Cd replacing Cu in CuSrP [No. 194] (12.5% Cd doping) was studied in r²SCAN, where its a equals 4.128 Å, its unit cell dimension c equals 8.658 Å, its average bond length at the dopant site (3 nearest neighbors) equals 2.519 Å and its relative change in mean atomic volume equals 2.732 %.

Mo2CoW [No. 12] was studied in GGA-PBEsol, where its mean nearest-neighbour (NN) distance of molybdenum for a coordination number of 8 equals 2.662 Å and its mean nearest-neighbour (NN) distance of cobalt for a coordination number of 8 equals 2.657 Å.

A sheet of ZrHf2S6 [No. 12] (1 monolayer) was studied in DFT-LDA, where its theoretical VBM–CBM gap equals 1.0 eV.

InBSb2 [No. 156] was studied in DFT-LDA, where its theoretical VBM–CBM gap equals 0.0 eV.

The (11-20) surface of ZnMgTe2 [No. 160] (film 8.8 angstroms in thickness) was studied in MS2, where its conduction band minimum below the vacuum level equals 3.3 eV.

Within GGA-PBE, Zr3Si2GeN8 [No. 5] is found to have a formation enthalpy of -1.0 eV atom⁻¹.

Within revPBE, La2YH6F3 [R-3m] (remark: doubtful: it includes the strain energy of another functional's geometry) is found to have a mixing enthalpy with respect to P6/mmm LaH2F and P6/mmm YH2F of 4.631 meV/atom.

The (110) surface of SrBa3 [No. 225] (film 6.8 angstroms in thickness) was studied in GGA-PBE, where its electronic DOS in a window of about ±0.2 eV centered on the Fermi energy equals 1.460 states/eV per atom.

AlLa2ScO6 [No. 148] was studied in r²SCAN, where its theoretical VBM–CBM gap equals 5.0 eV.

Within r²SCAN, Bi substituting for As (site 3 of 7) in Ga4Al3As7 [Cm] (1 in 21) is found to have an a of 6.984 Å, a b of 4.032 Å, a unit cell dimension c of 23.15 Å, an average bond length at the dopant site (4 nearest neighbors) of 2.650 Å and a relative change in mean atomic volume of 1.626 %.

Within GGA-PBE, Y replacing Sr in Pd2SrGe2 [No. 139] (substitution level 1/5) is found to have an electronic DOS in a window of about ±0.4 eV centered on the Fermi energy of 0.554 states/eV per atom.

Within revPBE+D3(BJ), BaCa2PbO [P4/mmm] is found to have a bulk modulus B_0 of 45 GPa.

The (001) surface of MoSi2-type Hf2Cu [I4/mmm] (22.3 Å film) was studied in SevenNet-l3i5 (machine-learned potential), where its E_surf equals 1.6 J/m^2.

The (10-11) surface of PdNi4 [R-3m] (4.4 Å film) was studied in GGA-PBEsol, where its electronic DOS in a window of about ±0.2 eV centered on the Fermi energy equals 1.794 states/eV per atom, its spin polarization P close to the Fermi level equals -79.86 % and its largest on-site spin moment equals 0.874 μB.

Within GGA-PBEsol, the (11-20) surface of 4H-ZnS [P63mc] (7.6 Å film) is found to have an E_surf of 0.5 J/m^2.

Within GGA-PBEsol, SnGeSi4O12 [No. 21] (remark: doubtful: the cell and its end members may not have kept one structure) is found to have a mixing enthalpy with respect to C222 GeSi2O6 and C222 SnSi2O6 of 3.937 meV/atom.

A neutral W vacancy defect in MoWS3Se [No. 156] (24-atom simulation cell) was studied in GFN1-xTB (tight binding), where its theoretical ε(lowest unoccupied) − ε(highest occupied) equals 0.000 eV.

The (001) surface of thenardite (Na2SO4) [No. 70] (film 12.3 angstroms in thickness) was studied in HSE06@PBE, where its conduction band minimum below the vacuum level equals 1.8 eV.

YNbO4 [P2/c] was studied in r²SCAN, where its theoretical minimum direct band gap equals 4.159 eV. Experiment gives YNbO4 (monoclinic fergusonite, C2/c) a band gap of 4.55 eV (powder, UV-vis diffuse reflectance).

Within r²SCAN, the (100) surface of anhydrite II (CaSO4) (film 7.0 angstroms in thickness) is found to have a valence band maximum below the vacuum level of 7.8 eV.

Pd5Co9 [No. 156] was studied in GGA-PBEsol, where its a equals 2.604 Å and its unit cell dimension c equals 28.90 Å.

Within WC, the (001) surface of Pd2Au [Cmcm] (9.9 Å film) is found to have an electronic DOS in a window of about ±0.2 eV centered on the Fermi energy of 1.244 states/eV per atom.

The (100) surface of SiO2 [No. 4] (film 4.4 angstroms in thickness) was studied in GGA-PBE, where its theoretical minimum direct band gap equals 5.369 eV. Experimentally, bulk SiO2 (P42/mnm) has an optical gap of 8.75 eV (single crystal, 290 K, optical absorption threshold).

The (110) surface of Co [No. 225] (film 8.7 angstroms in thickness) was studied in DFT-LDA, where its theoretical VBM–CBM gap equals 0.0 eV. Measurements on bulk Co (A1, Fm-3m) find a band gap of 0 eV (metallic, no gap).

A neutral Fe vacancy defect in Al6Fe [No. 63] (28-atom supercell, Al-rich conditions) was studied in GGA-PBEsol, where its ΔE_f equals 1.2 eV.

Within GGA-PBE, a sheet of Hf2P3I3 [Pm] (1 layer) (remark: doubtful) is found to have a work function of 4.2 eV.

A neutral S vacancy (site 1 of 6) in MgCd3Zn2S6 [P3m1] (36-atom cell, from the pure elements) was studied in MACE-MPA-0+D3(BJ) (machine-learned potential), where its ΔE_f equals 3.4 eV.

The (110) surface of MnCo3 [Pmmm] (6.1 Å film) was studied in vdW-DF, where its electronic DOS in a window of about ±0.2 eV centered on the Fermi energy equals 1.226 states/eV per atom, its spin polarization P close to the Fermi level equals -36.14 % and its largest on-site spin moment equals 3.784 μB.

Within PBE+rVV10L, the (11-20) surface of Ti2C [R-3m] (4.6 Å film) (remark: doubtful: it includes the strain energy of another functional's geometry) is found to have an E_surf of 3.1 J/m^2.

Within PBE+D3(BJ), the (0001) surface of Mg2Au3 [No. 164] (film 16.8 angstroms in thickness) (remark: doubtful) is found to have an electronic DOS in a window of about ±0.2 eV centered on the Fermi energy of 0.376 states/eV per atom.

Within HSE06@PBE, the (010) surface of ZnBeSTe [No. 8] (film 3.9 angstroms in thickness) is found to have a theoretical minimum direct band gap of 4.088 eV.

The (001) surface of C54 TiSi2 [Fddd] (4.2 Å film) was studied in GGA-PBEsol (remark: doubtful: it includes the strain energy of another functional's geometry), where its E_surf equals 2.1 J/m^2.